Simulation summary

We ran DFT-HSE06 on hexagonal-diamond Ge and found that its calculated band gap is 0.30 eV.
When hexagonal Nb<sub>3</sub>HfN<sub>4</sub> (P-6m2) (cell parameters taken from HfZr<sub>3</sub>N<sub>4</sub>) is calculated with DFT-PBEsol, the density of states within about 0.2 eV of the Fermi energy is 0.352 states/eV per atom.
We ran DFT-HSE06 on zinc-blende BP (F-43m) (at 6 GPa) and found that its calculated band gap is 2.03 eV. As measured, BP (F-43m) at ambient pressure has a band gap of 2.1 eV.
When ZnTe is calculated with DFT-PBEsol, the atomic volume is 27.9 Å^3/atom. Experiment gives it a volume of 28.22 Å³/atom (diffraction).
We ran GFN1-xTB (tight binding) on NaCl-type AgCl (starting from the P21/m structure) and found that its calculated band gap is 1.88 eV. As measured, it has a band gap of 3.25 eV.
When D022 Al<sub>3</sub>Ti (uniaxial [110] strain of +2%) is calculated with DFT-r2SCAN, the electron-phonon coupling strength λ is 0.183 and the mean free path l<sub>e</sub> of conduction electrons at 300 K is 14.22 nm.
We ran revPBE+D3 on KO (P63/mmc) (remark: doubtful: it relaxed to a cell whose proportions differ from the given one's by over 8%) and found that its direction-averaged hole mass m<sub>h</sub> (harmonic mean) is 2.453 m0.
When LaAuSn (P63mc) is calculated with SevenNet-0 (machine-learned potential), the atomic volume is 26.8 Å^3/atom.